Computed values

When GdPd3 (space group Pm-3m) is calculated with r²SCAN, the volume per atom is 17.4 Å³ per atom. As measured, GdPd3 (Pm-3m) has a volume of 16.98 Å³/atom (diffraction).
When the (0001) surface plane of TaBe$_{3}$ (space group R$\bar{3}$m) is calculated with r²SCAN, the r²SCAN ΔE$_{ads}$(O) is -2.479 eV.
We ran rev-vdW-DF2 on the (0001) surface of In2Sb2Te5 (space group P-3m1) and found that its work function Φ is 5.11 eV.
When ZrAsTe (space group P4/nmm) is calculated with r2SCAN+rVV10, the elastic shear modulus is 37 GPa and the Young's modulus is 97 GPa.
When Hf$_{16}$Mo$_{16}$C$_{33}$ (space group R3m) (nonmagnetic calculation) is calculated with r²SCAN, the formation energy from the elements is -0.44 eV/atom.
We ran HSE on calcite-type gallium orthoborate and found that its volume per atom is 8.6 Å³ per atom. In the lab, it shows a volume of 8.53 Å³/atom (100 K, diffraction).
We ran r²SCAN on a neutral Pd vacancy in Sr2PdAl3 (space group Cm) (Pd-rich) and found that its defect formation enthalpy ΔH$_{f}$ is 2.28 eV.
When sodalite-type C4A3 (ion: Mn2+, site: Al) is calculated with a hybrid's calculation of manganese's light (HSE06 ΔSCF on r2SCAN+U's structure, scaled to measurement), the luminescence energy of divalent manganese is 2.227 eV.